Calculated properties

| crystal | space group | system | method | remark | calculated direct band gap [eV] | measured |
|---|---|---|---|---|---|---|
| HfZrNi2Sn2 | R3m | +3% biaxial strain in the (11-20) plane | GW (G0W0@PBE) | - | 0.840 | - |
| tetragonal AsPPbZn2 | P4mm, No. 99 | - | HSE06 hybrid DFT | - | 1.175 | - |
| orthorhombic O6PbSrTi2 | Pmm2, No. 25 | keeping the SrPbZr2O6 lattice | DFT (PBE) | - | 1.924 | - |
| monoclinic gallium monoiodide | C2/m, No. 12 | - | HSE06@PBE | - | 1.598 | - |
| tetragonal Ba2O6SnTi | P4mm, No. 99 | - | GW (G0W0@PBE) | - | 4.655 | - |
| monoclinic MgO8W2Zn | P2, No. 3 | +2% (001) biaxial strain | HSE06 hybrid DFT | - | 4.346 | - |
| FeSi-type ruthenium monosilicide | P213, No. 198 | +0.75% (110) biaxial strain | PBE0@PBE | doubtful: the step to a band edge, which was taken from another method's bands, may not hold here | 0.988 | unstrained RuSi (P213): band gap 0.31 eV (activated resistivity) |
| trigonal MoSe2Te2W | P3m1, No. 156 | uniaxially strained by -2.4% along [1-100], zero transverse strain | HSE06 hybrid DFT | - | 1.770 | - |
| monoclinic GeN4Si2 | P21/m, No. 11 | +1.6% (001) biaxial strain | GFN1-xTB (tight binding) | - | 3.693 | - |
| cubic CdO8Sc4Zn | F-43m, No. 216 | applied [110]–[001] shear of +3% | DFT (PBEsol) | - | 2.912 | - |
| ScAlNb2O8 | C222 | +3.6% biaxial strain in the (010) plane | HSE06 hybrid DFT | - | 3.160 | - |
| tetragonal lanthanum copper oxyselenide | P4/nmm, No. 129 | -1.6% (001) biaxial strain | GW (G0W0@PBE) | - | 2.561 | unstrained LaCuOSe (P4/nmm): band gap 2.8 eV (powder, diffuse reflectance absorption edge) |
| trigonal ordered Hg0.5Zn0.5S | P3m1, No. 156 | pressurized to 3 GPa | r2SCAN meta-GGA | - | 0.958 | - |
| cubic barium zirconate | - | +2.4% [111] uniaxial strain | vdW-DF2 | - | 3.210 | unstrained BaZrO3 (cubic perovskite, Pm-3m): smallest direct gap 4.89 eV (UV-visible transmittance) |
| trigonal ordered In0.5Al0.5N | P3m1, No. 156 | - | optB88-vdW | - | 0.966 | In0.5Al0.5N (alloy, wurtzite, P63mc): optical gap 2.56 eV (film, sputtered on sapphire, degenerate n-type 10^20-10^21 cm-3, Burstein-Moss shifted) |
| monoclinic OPb6Te5 | C2/m, No. 12 | - | revPBE | - | 0.690 | - |
| hexagonal Ba2Cl2CsP | P-6m2, No. 187 | - | GW (G0W0@PBE) | - | 2.128 | - |
| orthorhombic AlN3ScY | Imm2, No. 44 | pressurized to 4 GPa | DFT (PBEsol) | - | 0.966 | - |
| monoclinic PtS4Zr | P2/m, No. 10 | under biaxial strain of +1.6% in the (100) plane, other dimensions fixed | PBE+D3(BJ)-ATM | - | 0.879 | - |
| orthorhombic NbO6Rb2Ta | Pmm2, No. 25 | pressurized to 10 GPa | HSE06@PBE | - | 3.826 | - |
| NaSi2N3 | Cmc21 | -2.4% uniaxial strain along [010] | HSE06 hybrid DFT | - | 5.898 | - |
| hexagonal potassium phosphide | P63/mmc, No. 194 | - | MS2 | - | 0.615 | - |
| tetragonal strontium aluminum tantalate | P4/mmm, No. 123 | +1.5% (001) biaxial strain | HSE06@PBE | - | 3.474 | - |
| trigonal ordered MoSe0.5Te1.5 | P3m1, No. 156 | - | GW (G0W0@PBE) | - | 1.186 | - |
| hexagonal lanthanum oxide | - | +1% (0001) biaxial strain | GW (G0W0@PBE) | - | 5.603 | La2O3 (C-form, Ia-3): optical gap 5.6 eV (film, onset of strong absorption, UV absorption edge) |
| rutile SnO2 | P42/mnm | - | DFT (PBEsol) | - | 0.550 | band gap 3.6 eV (tetragonal) |
| rhombohedral Cd5F5LiO3 | R3m, No. 160 | - | HSE06@PBE | - | 2.298 | - |
| tetragonal indium niobate | I41md, No. 109 | pressurized to 15 GPa | DFT (PBEsol) | - | 2.340 | - |
| orthorhombic ordered Mg0.5Zn0.5F2 | Cmmm, No. 65 | applied [010]–[001] shear of +3% | HSE06@PBE | - | 7.370 | - |
| wurtzite aluminum nitride | P63mc, No. 186 | -4.5% [11-20] uniaxial strain | GW (G0W0@PBE) | - | 5.780 | unstrained AlN (2H, P63mc): band gap 6.2 eV (300 K) |
| monoclinic ordered Ge0.5Si0.5O2 | P21/c, No. 14 | +1.5% [001] uniaxial strain | r2SCAN meta-GGA | - | 3.828 | - |
| rhombohedral Al3Ga3O12W | R3, No. 146 | pressurized to 9 GPa | r2SCAN meta-GGA | - | 3.692 | - |